DFT results

Crystal, Symmetry, Case, Functional, Remark, Result, expt.
K2SrCd2S4, C2/m, -, DFT-LDA, -, theoretical smallest direct gap 1.449 eV, -
Cs2TeCl4I2, I4/m, -, r2SCAN meta-GGA, -, theoretical smallest direct gap 2.216 eV, -
loellingite iron diarsenide, -, -, HSE06 hybrid DFT, -, theoretical smallest direct gap 1.766 eV, -
4H-carborundum, -, +0.8% [11-20] uniaxial strain, ωB97X, -, theoretical smallest direct gap 9.559 eV, "unstrained SiC (cubic, F-43m): smallest direct gap = 6.0 eV (300 K)"
Pb2HgSSe2, P3m1, in the unit cell of Cd2HgSSe2, HSE06 hybrid DFT, "doubtful: a control may not isolate what it is meant to, or may not be quite as described", theoretical smallest direct gap 0.933 eV, -
InAl3PAs3, Pmm2, -2% [010] uniaxial strain, HSE06 hybrid DFT, -, theoretical smallest direct gap 1.945 eV, -
Li7O2I3, I4/mmm, -, GGA-PBEsol, -, theoretical smallest direct gap 4.222 eV, -
BaSnSb2O8, P-3m1, -, r2SCAN meta-GGA, doubtful: two programs disagree under PBEsol, theoretical smallest direct gap 2.167 eV, -
YSc6GaN8, Cmmm, -, evGW0@r2SCAN, -, theoretical smallest direct gap 1.270 eV, -
SnGeO4, Cmmm, "(001) biaxial strain, ε = +3%", HSE06 hybrid DFT, -, theoretical smallest direct gap 2.606 eV, -
trigonal AgC2N3, P3121, +2.25% shear strain between [0001] and [11-20], r2SCAN+D4, -, theoretical smallest direct gap 3.678 eV, -
LiLaAg2P2, P-3m1, -, Hartree-Fock, -, theoretical smallest direct gap 6.339 eV, -
MgHg2Zn3S6, P3m1, pressurized to 0.5 GPa, GW (G0W0 from HSE06), -, theoretical smallest direct gap 2.177 eV, -
NaLiSeO4, I-4, -, HSE06 hybrid DFT, -, theoretical smallest direct gap 6.395 eV, -
Pb2SeTe, P4/nmm, -, HSE06 hybrid DFT, -, theoretical smallest direct gap 0.811 eV, "PbSe0.5Te0.5 (alloy, Fm-3m): band gap = 0.3 eV (300 K, optical gap)"
BN, P-6m2, -4.5% uniaxial strain along [1-100], HSE06 hybrid DFT, -, theoretical smallest direct gap 5.885 eV, "BN (hexagonal (h-BN), P63/mmc): smallest direct gap = 6.45 eV (film, doped, 300 K, photocurrent excitation spectroscopy)"
Zn2SSe, I-42d, "(110) biaxial strain, ε = -1%", DD-RSH-CAM, -, theoretical smallest direct gap 3.364 eV, -
FrK4Br5, Immm, -, HSE06 hybrid DFT, -, theoretical smallest direct gap 5.178 eV, -
InAl4P3As2, R3m, at 1.5 GPa, HSE06 hybrid DFT, -, theoretical smallest direct gap 2.674 eV, -
In4AlGaP2As4, Cm, "(001) biaxial strain, ε = -0.75%", PBE0, "doubtful: the k-mesh, or the interpolation on it, may be too coarse", theoretical smallest direct gap 1.647 eV, -
AgCdVSO3, P1, -, HSE06 hybrid DFT, -, theoretical smallest direct gap 3.243 eV; direction-averaged hole mass m_h (harmonic mean) 1.543 m_0, -
TiO2-II, Pbcn, +2.4% uniaxial strain along [010], HSE06 hybrid DFT, -, theoretical smallest direct gap 4.197 eV, "unstrained TiO2 (anatase, I41/amd): smallest direct gap = 3.5 eV"
Rb2OsO2F4, C2/m, sheared by +2.25% between the [010] and [100] axes, HSE06 hybrid DFT, -, theoretical smallest direct gap 3.180 eV, -
GeSiO4, Cmmm, -, MGGAC, -, theoretical smallest direct gap 4.564 eV, -